DFT results

- P3SSc4 (Cmmm), biaxially strained by +0.8% in the (100) plane: r2SCAN+D3(BJ)-ATM atomic volume 18.5 Å^3/atom
- MgS6SeZn6 (R3m), biaxially strained by -2% in the (0001) plane: r²SCAN atomic volume 19.8 Å^3/atom
- Cu (Fm-3m), -1.5% [001] uniaxial strain: PET-OMat-S (machine-learned potential) atomic volume 11.8 Å^3/atom [measured: unstrained Cu (Fm-3m): volume 11.81 Å³/atom (diffraction)]
- Ta3Co2Cu (P4/mmm): MACE-MPA-0 (machine-learned potential) atomic volume 14.5 Å^3/atom
- LaS4V (I4_1/a): optPBE-vdW atomic volume 24.2 Å^3/atom
- LaRuMnSi2 (C2): MACE-MPA-0 (machine-learned potential) atomic volume 17.8 Å^3/atom
- C15 Co2Zr (Fd-3m), biaxially strained by +0.5% in the (001) plane: MACE-MPA-0 (machine-learned potential) atomic volume 13.9 Å^3/atom [measured: unstrained Co2Zr (Fd-3m): volume 13.89 Å³/atom (diffraction)]
- Pt4Ni5 (I4/mmm): MEAM (force field) atomic volume 12.8 Å^3/atom
- C6H10O3 (P32): r2SCAN+D4 atomic volume 8.4 Å^3/atom [measured: volume 8.81 Å³/atom (180 K, diffraction)]
- AgCuNiPtTi4 (Pmm2): EAM (force field) (remark: doubtful: it relaxed to a cell whose proportions differ from the given one's by over 8%) atomic volume 15.7 Å^3/atom
- Nb5Se2 (I4/mmm): optB88-vdW atomic volume 19.5 Å^3/atom
- TeZr2 (P6_3/mmc): PET-OMat-S (machine-learned potential) atomic volume 24.5 Å^3/atom
- As2LaNa3 (P-3m1): r2SCAN+D3(BJ) atomic volume 23.4 Å^3/atom
- HfS3Te3Zr2 (Cm), biaxially strained by -2.4% in the (001) plane: rev-vdW-DF2 atomic volume 25.4 Å^3/atom
- Au3W (Pmmn): HSE06 atomic volume 16.8 Å^3/atom
- Ag2GeSiTe4 (Fmm2), -2% uniaxial strain along [001]: r²SCAN atomic volume 30.4 Å^3/atom
- rock-salt CHf (Fm-3m): optB88-vdW atomic volume 12.6 Å^3/atom
- GeIr (Pnma), P = 6 GPa: PET-OMAD-S (machine-learned potential) atomic volume 14.9 Å^3/atom [measured: GeIr (Pnma) at ambient pressure: volume 15.37 Å³/atom (diffraction)]
- AgAu3Sb (C2/c): r²SCAN atomic volume 19.0 Å^3/atom
- double perovskite BiCl6Cs2Cu: MACE-MPA-0 (machine-learned potential) (remark: doubtful: it relaxed to a cell whose proportions differ from the given one's by over 8%) atomic volume 32.5 Å^3/atom
- In2B2Sb3As (P3m1): r2SCAN+rVV10 atomic volume 24.3 Å^3/atom
- GaNi5P (P4/mmm), biaxially strained by +1.6% in the (100) plane: HSE06 atomic volume 11.4 Å^3/atom
- Cu4NbRu (F-43m): HSE06 atomic volume 12.7 Å^3/atom
- CoFeV (P4/nmm): LDA atomic volume 10.9 Å^3/atom
- Bi4Ti (Ibam): BEEF-vdW atomic volume 30.4 Å^3/atom
- ordered Fe2Si1.5Ge1.5 (C222), -1.5% [001] uniaxial strain: r²SCAN atomic volume 12.4 Å^3/atom
- C16H15 (P-1): SevenNet-l3i5+D3(BJ) (machine-learned potential) atomic volume 8.6 Å^3/atom
- Ni8RhV2 (C2/m): MACE-MPA-0 (machine-learned potential) atomic volume 11.5 Å^3/atom
- titanite-type CaGe2O5 (C2/c), P = 16 GPa: GGA-PBEsol atomic volume 10.3 Å^3/atom [measured: CaGe2O5 (P1) at ambient pressure: volume 11.28 Å³/atom (diffraction)]
- N2WZr (P-6): r²SCAN atomic volume 11.8 Å^3/atom
- C5Mo6 (C2/m): r²SCAN atomic volume 11.4 Å^3/atom
- ZnWO4 (P2/c): r²SCAN atomic volume 11.0 Å^3/atom [measured: volume 11.03 Å³/atom (diffraction)]